DFT (PBEsol) predicts that orthorhombic SnSi2O6 (#46) has a formation enthalpy of -2.3 eV/atom.
hybrid DFT (HSE06) gives TiNbMoGe (P4mm) an elastic-constant Debye temperature TD of 439.5 K.
GAM predicts that orthorhombic Pd5Ta (#65) (+2.4% (010) biaxial strain, out-of-plane dimension fixed) has a density of states N(E) averaged over approximately EF ± 0.2 eV of 0.580 states/eV per atom, a strain energy per atom of 18.02 meV per atom and an average in-plane stress (σxx + σyy)/2 (tensile > 0) of 7.328 GPa.
TPSSh predicts that Al3GaTe6 (P1) has a calculated band gap of 1.1 eV.
SevenNet-0 (machine-learned potential) predicts that hexagonal Ga4ScLa (#191) has a Hill-averaged shear modulus GH of 16.68 GPa, a Hill Young's modulus EH of 46.28 GPa, an elastic constant C11 of 111.4 GPa, an elastic constant C12 of 74.95 GPa, an elastic constant C13 of 61.20 GPa and an elastic constant C33 of 61.83 GPa.
r²SCAN+rVV10 gives tetragonal Al3NiCu2 (#123) a density of states N(E) averaged over approximately EF ± 0.2 eV of 0.207 states/eV per atom.
hybrid DFT (HSE06) predicts that Ni2SnSb (R-3m) (on the lattice of Au2SnSb) has a density of states N(E) averaged over approximately EF ± 0.2 eV of 0.481 states/eV per atom and an average Fermi velocity of 7.106 10⁵ m/s.
DFT (r2SCAN) gives Rb2PbCd2Se4 (C2/m) a lattice parameter a of 16.63 Å, a length of lattice vector b of 4.403 Å, a lattice constant c of 8.243 Å, a density of 5.361 g/cm3, an average nearest-neighbor distance ⟨dNN⟩ of 2.882 Å and a ∠(a, c) of the conventional cell of 109.4 °.
DFT (r2SCAN) predicts that Ni3Sn (P63/mmc) (+1.6% biaxial strain in the (10-10) plane) (remark: without LO-TO splitting) has a highest phonon wavenumber at q = 0 (without LO–TO splitting) of 262 cm-1.
MS1 gives MgZnCdGe3As6 (P1) a density of states N(E) averaged over approximately EF ± 0.4 eV of 0.128 states/eV per atom.
hybrid DFT (HSE06) gives monoclinic InAlGa4As2Sb4 (#5) a directional harmonic mean hole mass ⟨1/mh*⟩⁻¹ of 0.100 m_0 and an E_mix (ref. Ga2AlAsSb2 and Ga2InAsSb2, both Imm2) of -0.319 meV per atom.
DFT (r2SCAN) predicts that hexagonal AgPdSr2P2 (#187) has a calculated band gap of 0.0 eV.
M08-SO predicts that cubic Li3As (#225) has a calculated band gap of 4.1 eV.
PET-OMat-S (machine-learned potential) gives orthorhombic ordered Ta2.5Nb1.5Au (#38) a polycrystalline transverse sound velocity of 1.708 km/s and an elastic-constant Debye temperature TD of 219.0 K.
DFT (r2SCAN) predicts that hexagonal Cu2Au3Zr3 (#189) has a density of states N(E) averaged over approximately EF ± 0.2 eV of 0.934 states/eV per atom, a Hill-averaged shear modulus GH of 47.46 GPa, a Hill Young's modulus EH of 128.1 GPa, an elastic constant C11 of 213.1 GPa, an elastic constant C12 of 93.50 GPa and an elastic constant C13 of 125.0 GPa.
DFT-LDA gives rhombohedral In2ZnSiO6 (#148) (remark: doubtful: it includes the strain energy of another functional's geometry) a formation enthalpy of -2.2 eV/atom.
DFT (PBEsol) gives tetragonal AlCuBr4 (#82) a static dielectric constant ε0 of 5.
SCAN+rVV10 gives monoclinic HgSe (#5) an atomic volume of 27 Å3/atom. In the lab, HgSe (F-43m) shows a volume of 28.15 Å³/atom (diffraction).
hybrid DFT (HSE06) predicts that tetragonal TlTa2 (#139) (remark: without LO-TO splitting) has a highest phonon wavenumber at q = 0 (without LO–TO splitting) of 159 cm-1.
DFT (PBEsol) gives hexagonal ordered NdNiGe0.5Si0.5 (#187) a formation enthalpy of -0.7 eV/atom.
rVV10 predicts that PtO2 (P-3m1) (on the lattice of NiO2) (remark: doubtful: it relaxed to a cell whose proportions differ from the given one's by over 8%) has a lowest optical-branch frequency at the BZ center (negative for an imaginary mode) of 554.6 cm-1.
PET-OMat-S (machine-learned potential) predicts that monoclinic FeMn3B4 (#6) has an atomic volume of 8 Å3/atom.
DFT (r2SCAN) gives Sr4CoAu (P4/mmm) (remark: without LO-TO splitting) a highest phonon wavenumber at q = 0 (without LO–TO splitting) of 121 cm-1.
PET-OMAD-S (machine-learned potential) predicts that tetragonal Al4Ir5W (#123) (remark: without LO-TO splitting) has a highest phonon wavenumber at q = 0 (without LO–TO splitting) of 419 cm-1.
PBEsol+D3(BJ) gives stannite Cu2CdSiTe4 (I-42m) an atomic volume of 26 Å3/atom.
hybrid DFT (HSE06) gives cubic Nb6GePt (#200) a calculated band gap of 0.0 eV.
revPBE0 predicts that trigonal Al4GaInP6 (#156) (-3% (0001) biaxial strain, out-of-plane dimension fixed) has a calculated minimum direct energy gap of 3.398 eV.
DFT-LDA gives hexagonal SiC (#187) (-2% uniaxial strain parallel to [0001]) an atomic volume of 13 Å3/atom. In experiments on unstrained SiC (R3m), the volume is 10.35 Å³/atom (diffraction).
PET-OMat-S (machine-learned potential) predicts that lithium niobate-type TiMgO3 (+1% uniaxial strain parallel to [11-20]) has a strain energy per atom of 0.746 meV per atom and a uniaxial stress σ (positive in tension) of 2.225 GPa.
hybrid DFT (HSE06) predicts that HfAuAl (F-43m) has a calculated minimum direct energy gap of 1.054 eV.
HSE06+D3(BJ) gives tetragonal ordered Ti2Sn0.5Ge0.5AsTe2 (#121) (at 1.5 GPa) an atomic volume of 19 Å3/atom.
DFT (r2SCAN) gives KNa3C4N4 (Pm) an average electron effective mass of 1.81 m_0.